First-principles data

Rb15Sc7Ir8O30 [C2/m] by HSE06 -> volume 14.1 Å³/atom
K3Y2Sc4Ni4Bi5Se2 [R3m] by r2SCAN+rVV10 -> net moment 0.00 μB/atom
NaCa11Sb6 [P4/nmm] by r2SCAN+rVV10 (remark: the magnetic order is undecided) -> net moment 0.06 μB/atom
YIr3B [Cm] by PBEsol -> calculated band gap 0.00 eV
SnO2 [P-3m1] by r2SCAN+rVV10 -> net moment 0.00 μB/atom
Ta2V4O15 [P4/n] by r²SCAN -> net moment 0.00 μB/atom
Ca2Pd3Ag14 [R-3m] by r²SCAN -> shear modulus 30 GPa, Young's modulus 80 GPa
LiAgAlBS4 [I-4], (100) surface by r²SCAN -> surface energy 0.55 J/m2
K5AgPb3I12 [Pm] by HSEsol -> net moment 0.00 μB/atom
Cs3LiAgCuTeS2 [P21/m], (10-2) face by r2SCAN+rVV10 (remark: about 0.9 eV less on a face of like energy; a learned potential puts a cut that couldn't be used 0.07 J/m² lower; the crystal distorts in a learned potential) -> semilocal ionisation energy 2.04 eV, semilocal electron affinity 0.88 eV
BSCl [P-3m1] by optB86b-vdW -> volume 16.7 Å³/atom
Sr3SnSe2S2 [Cm] by r2SCAN+rVV10 -> density 4.36 g/cm³, energy above competing phases 25 meV/atom, cohesive energy 4.54 eV/atom
Zr6Cu3P8 [R-3m] by r²SCAN -> energy of formation -1.14 eV/atom
Li29Mg6Ni4 [I4/mmm], (001) face by r²SCAN -> work function 2.84 eV
RbGaPo2 [C2/c] by HSE06 -> calculated band gap 1.18 eV
Fe3InN [Pm-3m], (310) face by r²SCAN -> surface energy 1.28 J/m2
InAlSb2 [Pmc21], (010) face by r2SCAN+rVV10 -> ionization energy 4.85 eV
La8Bi7IO32 [P1] by r²SCAN -> calculated band gap 0.39 eV
Ni8Al7Sn2 [P-3m1] by r²SCAN -> density 6.69 g/cm³, energy above competing phases 52 meV/atom, cohesive energy 4.57 eV/atom, states at Fermi level 0.32 per eV per atom
Bi3Sb2Br2F13 [Cc] by r2SCAN+D4 -> calculated band gap 4.21 eV
CaPbBi2Mn4Al2O16 [Pm] by r2SCAN+rVV10 -> calculated band gap 1.57 eV
Be3GeTe5 [P1] by HSE06 -> calculated least direct gap 1.71 eV, calculated band gap with spin-orbit coupling 0.88 eV
W2N3 [P63/mcm], H interstitial by r²SCAN -> binding energy of one added H atom -0.18 eV, volume that one added H atom takes up 2.1 Å³, change of the cell's net moment with one H atom added 0.00 μB
Ag8Zn15Al8Sn2Te31 [P1] by HSEsol -> net moment 0.00 μB/atom
Sc2Hf7N10 [P-1] by r²SCAN -> energy of formation -2.01 eV/atom
LiBe2BO4 [I-42m] by HSE06 -> energy of formation -2.64 eV/atom
Hf2Si [I4/mcm] by r²SCAN -> surface energy of the lowest termination of the easiest face 2.20 J/m², work function of the lowest termination of the easiest face 4.56 eV, share of Si in the easiest face as seen from above 52 %
Pt14CuGe [P-1], (100) face by r²SCAN -> work function 5.31 eV
LiMg3V3O7 [R3] by r²SCAN -> bulk modulus 172 GPa
Ba3Sr4O7 [Immm] by r²SCAN -> bulk modulus 82 GPa
BiSI [P-3m1] by r2SCAN+rVV10 -> volume 32.7 Å³/atom; vs observed: BiSI (Pnma): volume 29.62 Å³/atom (diffraction)
SnF3 [C2/c] by r²SCAN -> volume 15.7 Å³/atom